Computed values

Calculations on SnPbC₂ in P3m1, #156 with r2SCAN+rVV10 yield a formation energy from the elements of 1.14 eV atom⁻¹. Calculations on SrB₂O₃F₂ in P31m, #157 with DFT (r2SCAN) yield a formation energy from the elements of -3.21 eV atom⁻¹. Calculations on gamma-FeSi₂ (sheared by +3% between the [110] and [001] axes) with DFT (PBEsol) yield a density of states within about 0.2 eV of the Fermi energy of 0.863 states/eV per atom, a Fermi-surface average of v_F of 4.051 10⁵ m/s, a strain energy per atom of 1.383 meV per atom and a shearing stress (τ) of 1.162 GPa. Calculations on Y₃Co₇Pd₂ in R3̄m, #166 with BEEF-vdW yield a net magnetic moment μ of 0.66 Bohr magnetons per atom. Calculations on CaSnC₂O₆ in R3̄, #148 (-1.5% (0001) biaxial strain) with GW (G0W0 from HSE06) yield a calculated direct band gap of 5.878 eV. Calculations on Au₂SnSb in P4/mmm, #123 (-1.6% [110] uniaxial strain) with DFT (PBEsol) yield a density of states within about 0.2 eV of the Fermi energy of 0.433 states/eV per atom, a Fermi-surface average of v_F of 11.68 10⁵ m/s, a strain energy per atom of 3.496 meV per atom and a stress along the uniaxial loading direction (positive for tension) of -3.142 GPa. With DFT (PBEsol), we obtain for PuRu₂ in P6₃/mmc, #194 a density of 14.77 g/cm3, a mean nearest-neighbour (NN) spacing of 2.705 Å, a lattice parameter a of 5.257 Å, a unit-cell parameter c of 8.382 Å and a mean Ru-site bond distance (CN = 6) of 2.619 Å. Experimentally, PuRu2 (Cu2Mg type, Fd-3m) has a density of 14.06 g/cm³ (Pu-rich, X-ray density). Calculations on CdHgZn2Se4 in Pm with evGW@r2SCAN yield a calculated direct band gap of 1.448 eV. With DFT (PBEsol), we obtain for AuSe in I4/m, #87 a V/N of 24.0 Å³ per atom. Measurements on AuSe (C2/m) find a volume of 23.11 Å³/atom (diffraction). Calculations on Ta₃NbO₁₀ in Cm, #8 with DFT (r2SCAN) yield a calculated E_gap of 2.36 eV. With hybrid DFT (HSE06), we obtain for Hf₄Mo in C2/m, #12 a density of states within about 0.2 eV of the Fermi energy of 0.759 states/eV per atom and a total energy with respect to the R3̄m structure of 9.48 meV per atom. Calculations on MnCo₄Al₂Cd in Pmmm, #47 with PBEsol+SOC yield a density of states within about 0.2 eV of the Fermi energy of 0.674 states/eV per atom, a highest spin moment of any atom of 2.774 Bohr magnetons and a maximum absolute local orbital moment of 0.022 Bohr magnetons.